According to HLE17, In2S2Te (R3m) (-2.25% uniaxial strain along [0001]) has a DOS within ~0.2 eV of E_F of 0.226 states/eV per atom.
According to SCAN, CaWO4 (I41/a) has a volume per atom of 12.9 Å3/atom. Experiment gives it a volume of 13.02 Å³/atom (298 K, diffraction).
According to SevenNet-0 (machine-learned potential), AgPt2Ni3 (#8) has a formation energy of 0.09 eV/atom.
At the SevenNet-0 (machine-learned potential) level, Sn3Ba4O10 (#139) shows a formation energy of -2.29 eV/atom.
At the PBEsol level, Bi2Ag2CuFr3 (#12) (ordering with C2/m symmetry, 67% of pairs unlike) shows a lattice constant a of 11.64 angstrom, a b lattice parameter of 6.691 angstrom, a length of lattice vector c of 8.733 angstrom, a mass per unit volume of 7.569 g cm⁻³ and an average distance from each atom to its closest neighbor of 3.137 angstrom.
According to r2SCAN, Sn4CdTe5 (#139) has a DOS within ~0.2 eV of E_F of 0.099 states/eV per atom.
According to LDA, Ta2S5 (Cmmm) (remark: doubtful: it includes the strain energy of another functional's geometry) has a formation energy of -0.75 eV/atom.
At the r2SCAN level, Mo3W2Ta3 (#71) ([010] axis strained by +2.4%, remaining dimensions unchanged) shows an average distance from each atom to its closest neighbor of 2.740 angstrom, a minimum distance from W to its nearest neighbors of 2.695 angstrom and a d_max from W to its first coordination shell of 3.239 angstrom.